Computed values

We ran MACE-MPA-0 (machine-learned potential) on TiW₄ (No. 69) (remark: without LO-TO splitting) and found that its highest-frequency Γ mode without LO–TO splitting is 236 cm-1.

When CaFeNiSi₂ (No. 5) is calculated with GGA-PBEsol, the volume per atom is 15 Å³/atom.

We ran AM05 on Sc₄Ni₃In (No. 166) (remark: doubtful: it includes the strain energy of another functional's geometry) and found that its formation energy is -0.4 eV atom⁻¹.

We ran MACE-MPA-0+D3(BJ) (machine-learned potential) on Pb3O4 (Pbam) (+0.5% biaxial strain in the (001) plane) and found that its strain energy is 0.228 meV atom⁻¹ and its mean biaxial stress (tension positive) is 0.419 GPa.

We ran HISS on La₂Zn₃Si (No. 69) and found that its calculated band-gap energy is 0.0 eV.

We ran HSE on SiSb₄Se₇ (No. 164) (remark: doubtful) and found that its calculated minimum direct band gap is 0.363 eV.

When Ca₂RhPt₃ (No. 166) is calculated with HSE, the DOS within ~0.2 eV of EF is 0.312 states/eV per atom.

When Pb₇SnS₆Se₂ (No. 12) (under biaxial strain of -1.5% in the (100) plane) is calculated with CAM-B3LYP, the calculated band-gap energy is 2.8 eV.

We ran GGA-PBEsol on YTaO4 (P-4m2) (at 7.5 GPa) and found that its lowest q = 0 optical phonon frequency ν_opt (minus sign if imaginary) is -137.8 cm-1.

We ran r²SCAN on calcium metagermanate wollastonite (under biaxial strain of +2.4% in the (001) plane) and found that its cell parameter a is 7.495 angstrom, its lattice constant b is 7.740 angstrom, its c-axis length is 8.022 angstrom, its mass density is 3.559 g/cm^3, its ⟨dNN⟩ is 1.866 angstrom and its shortest bond length from Ge to its first coordination sphere is 1.712 angstrom. Experiment gives CaGeO3 (P-1) a = 7.269, b = 7.526, c = 8.094 Å (single crystal, single-crystal X-ray diffraction, on the paper's own axes). Experiment gives unstrained CaGeO3 (wollastonite type, P-1) a density of 3.75 g/cm³.

We ran r²SCAN+rVV10 on Ga₃B₅N₆Sb₂ (No. 6) and found that its volume per atom is 13 Å³/atom.

We ran GLLB-SC on KAg₃ZrSe₂S₂ (No. 35) (under biaxial strain of +2% in the (001) plane) and found that its conduction-band effective mass is 0.31 mₑ.

We ran DD-PBE0 on PbHg₂S₃ (No. 156) (constrained to the PbCd₂S₃ lattice) and found that its calculated band-gap energy is 0.9 eV.

When La₃Y₂GaO₉ (No. 156) is calculated with r²SCAN, the formation energy is -3.3 eV atom⁻¹.

We ran HSE06@PBE on orthorhombic sodium tetrafluoroborate (+2.4% axial strain along [001] at fixed cross-section) and found that its calculated minimum direct band gap is 10.47 eV.

We ran HSE on TlYbSe2 (P63/mmc) and found that its mass density is 7.895 g/cm^3, its ⟨dNN⟩ is 2.949 angstrom, its cell parameter a is 4.085 angstrom, its c-axis length is 15.58 angstrom and its mean Tl-site bond distance (CN = 6) is 3.324 angstrom.